Computed values

Calculations on Dy2GeTaN5 [Cmc21] with DFT-r2SCAN (remark: 4f levels left out) yield an energy above the convex hull of 0.0 meV per atom, a ρ of 9.96 g/cm3 and a formation energy per atom including spin-orbit coupling of -1.328 eV atom⁻¹. Calculations on Na4SnS4 [P-421c] with DFT-r2SCAN yield an incompressibility of 26 GPa. With DFT-HSE06, we obtain for CsCl-type TlBr a calculated E_g (direct) of 2.46 eV, a calculated E_g^SOC of 1.79 eV and a calculated minimum vertical band gap in the presence of SOC of 2.25 eV. Experimentally, it has a smallest direct gap of 3.05 eV (optical) and a band gap of 2.68 eV (CsCl type, indirect). Calculations on VNi12In3 [P4/mmm] with DFT-r2SCAN yield a formation energy of -0.10 eV atom⁻¹. With DFT-r2SCAN, we obtain for SrIr2Ga2B [P4/mmm] a color coordinate L* of 70, a redness (a*) of 6, a b* value of 0.00 and a chroma in the CIE L*a*b* colour space of 6. With DFT-r2SCAN, we obtain for Ca2MgMoO6 [C2/m] a Mo 4d orbital occupancy per atom of 3.3, a band center ε_4d − E_VBM of occupied Mo states of -4.21 eV, an O 2p orbital occupancy per atom of 5.1 and a band center ε_2p − E_VBM of occupied O states of -1.97 eV. With DFT-r2SCAN, we obtain for Sr5VN5 [Pbcm] an electron effective mass m_n* (density of states) of 0.56 m₀, an effective DOS N_c (T = 300 K) of 1.1e+19 cm⁻³, an energy difference between the first and second conduction bands of 0.28 eV, a hole effective mass of 5.1 m₀, a m_h* (DOS) of 4.8 m₀ and an effective density of states in the valence band at 300 K of 2.6e+20 cm⁻³. With DFT-r2SCAN, we obtain for Ni8Ge2Si [C2/m] an average Bader charge of Ni of -0.10 e, an average Bader charge of Ge of 0.16 e and an average Bader charge of Si of 0.47 e. With DFT-r2SCAN, we obtain for Cr2FeAl [Immm] a shear modulus of 106 GPa, a Young's modulus of 246 GPa, a Poisson's ratio of 0.17, a ρ of 6.23 g/cm3, a hydrostatic bulk modulus of 122 GPa and an A^U of 0.51. Calculations on TiV5Pd2 [P-4m2] with DFT-r2SCAN yield a net magnetization of 0.00 μ_B/atom. With DFT-r2SCAN, we obtain for ScRuPdAl [P4mm] a wavelength at the reflectance minimum of 410 nm and a reflectance at the dip minimum of 40 %. Calculations on RaLa2F8 [C2/m] with DFT-r2SCAN yield an average Bader charge of Ra of 1.79 e, an average Bader charge of La of 2.37 e and an average Bader charge of F of -0.82 e. With DFT-r2SCAN, we obtain for NbAu2 [P6/mmm] a color coordinate L* of 84, a redness (a*) of -2, a b* value of 6 and a chroma in the CIE L*a*b* colour space of 7. Calculations on Rb3CdPu2O9 [Cm] with DFT-HSE06 yield a calculated band gap of 2.38 eV. With r2SCAN+U+rVV10, we obtain for Cs2TlMoBr6 [Fm-3m] a net magnetization of 0.00 μ_B/atom. With DFT-r2SCAN, we obtain for CoCuSb2 [P-3m1] a real permittivity ε′ at 633 nm of -5.0 and an ε″(633 nm) of 21. With DFT-r2SCAN, we obtain for Y2ScMgN [P4/mmm] a shortest Sc–N bond length of 2.20 Å, a shortest Y–N bond length of 2.48 Å and a shortest Y–Mg bond length of 3.31 Å. With r2SCAN+U, we obtain for K3MoF8 [C2/c] a depth of the opposite-spin VBM below the overall VBM of 1.57 eV and a spin splitting between the conduction band edges of 0.30 eV. Calculations on ScZrAu4 [P4/mmm] with DFT-r2SCAN yield a Sc 3d orbital occupancy per atom of 1.9, a barycentre of the filled part of the Sc 3d band referenced to the Fermi energy of -2.74 eV, a Zr 4d orbital occupancy per atom of 3.1, a barycentre of the filled part of the Zr 4d band referenced to the Fermi energy of -3.06 eV, an Au 5d orbital occupancy per atom of 9.6 and a barycentre of the filled part of the Au 5d band referenced to the Fermi energy of -5.20 eV. Calculations on CoPd2 [C2/m] with DFT-r2SCAN yield a d_NN(Co–Co) of 2.42 Å and a shortest Co–Pd bond length of 2.54 Å. Calculations on ZrNiH3 [Cmcm] with DFT-r2SCAN yield a modulus of the nickel nuclear quadrupole coupling e²Qq/h of 8.06 MHz and a maximum nickel nuclear quadrupole resonance (NQR) frequency of 4.04 MHz. Calculations on OsO3F2 [P21/c] with r2SCAN+rVV10 yield an electron effective mass along a direction 23° from [101] of 2.1 m₀, a m_e* along b of 4.0 m₀ and an electron effective mass along a direction 20° from [10−1] of 18 m₀. Calculations on LaCoTcO6 [P312] with r2SCAN+U shifted to the HSE06 gap yield a refractive index perpendicular to the c axis at 589 nm of 2.67 and a real part of the refractive index for E ∥ c at 589 nm of 2.45. With DFT-r2SCAN, we obtain for Au2NiAl [P4mm] a formation energy of -0.28 eV atom⁻¹.